{"formula": "cubic BaSrCrNbO6", "sg": "F-43m, cubic", "case": "AFM, alternating (001) planes", "xc": "PBEsol+SOC", "max. atomic spin moment ms [Bohr magnetons]": 2.578, "largest magnitude of the atomic orbital moment μL [Bohr magnetons]": 0.037}
{"formula": "InAl5P2As4", "sg": "Cm", "xc": "DFT-r2SCAN", "density ρ [g/cm3]": 3.700, "mean distance to the closest neighbouring atom [angstrom]": 2.425, "lattice parameter along the a axis [angstrom]": 17.50, "lattice parameter b [angstrom]": 4.011, "c [angstrom]": 8.035, "conventional unit-cell parameter β [degrees]": 103.4}
{"formula": "orthorhombic SrPbO3", "sg": "Imma, orthorhombic", "xc": "BLYP", "remark": "doubtful: it includes the strain energy of another functional's geometry", "E_f [eV atom⁻¹]": -1.83, "measured": "SrPbO3 (Pnma): formation enthalpy = -949.4 kJ/mol (powder, 298.15 K, isoperibol solution calorimetry in 6M HCl)"}
{"formula": "C4H12Br4CuN2", "sg": "C2/c", "case": "at 9 GPa", "xc": "SevenNet-0+D3(BJ) (machine-learned potential)", "remark": "doubtful: it relaxed to a cell whose proportions differ from the given one's by over 8%", "lowest optical-branch frequency at the BZ center (negative for an imaginary mode) [cm^-1]": 36.50}